First-principles data

We ran PBE on Mg3Co2Ga7 (C2/c) and found that its atomic volume is 16.9 A^3/atom.
When MgTiCo₆C₂ (P4/mmm) (+1% uniaxial strain along [100]) is calculated with MACE-MPA-0 (machine-learned potential), the atomic volume is 10.6 A^3/atom.
We ran rev-vdW-DF2 on MoReS₄ (P6̄m2) (at 1 GPa) and found that its atomic volume is 17.3 A^3/atom.
When Sr₂ZrRuO₆ (P4/mbm) is calculated with LDA, the atomic volume is 12.4 A^3/atom.
We ran LDA on Sr₂ScNbO₆ (Amm2) and found that its atomic volume is 12.9 A^3/atom.
We ran LDA on MgCu₂Se₂ (P4̄m2) and found that its atomic volume is 18.5 A^3/atom.
We ran PET-MAD-S 1.6 (machine-learned potential) on Ag₂GaAlS₄ (Ama2) and found that its atomic volume is 21.6 A^3/atom.
We ran r2SCAN on gamma-titanium monohydride (P4₂/mmc) and found that its atomic volume is 9.9 A^3/atom.
When ordered Ge₀.₁₂₅Si₀.₈₇₅ (R3m) (+1.5% uniaxial strain along [0001]) is calculated with Tersoff (force field), the atomic volume is 20.5 A^3/atom.
We ran EAM (force field) on PtAu (P6̄m2) (+1.5% biaxial strain in the (0001) plane) and found that its atomic volume is 17.4 A^3/atom.
We ran PBEsol on NaSbF₆ (sodium hexafluoroantimonate(V)) (Fm3̄m) (+0.8% uniaxial strain along [110]) and found that its atomic volume is 18.7 A^3/atom. Measurements on unstrained NaSbF6 (Fm-3m) find a volume of 17.13 Å³/atom (diffraction).
When TaSn₂S₃Se₃ (P3m1) is calculated with LDA, the atomic volume is 21.7 A^3/atom.
When PbSi₅N₈ (R3̄m) is calculated with SevenNet-l3i5 (machine-learned potential), the atomic volume is 9.7 A^3/atom.
When CaF₂ (calcium fluoride) (Fm3̄m) (+1% uniaxial strain along [001]) is calculated with revPBE+D3(BJ), the atomic volume is 14.1 A^3/atom. In the lab, unstrained CaF2 (Fm-3m) shows a volume of 13.59 Å³/atom (298 K, diffraction).
When AuGaTe₂ (P4/nmm) is calculated with PBE, the atomic volume is 24.9 A^3/atom.
When TeMoO₆ (P4/mmm) (at 6 GPa) is calculated with PET-OMAD-S (machine-learned potential), the atomic volume is 13.8 A^3/atom.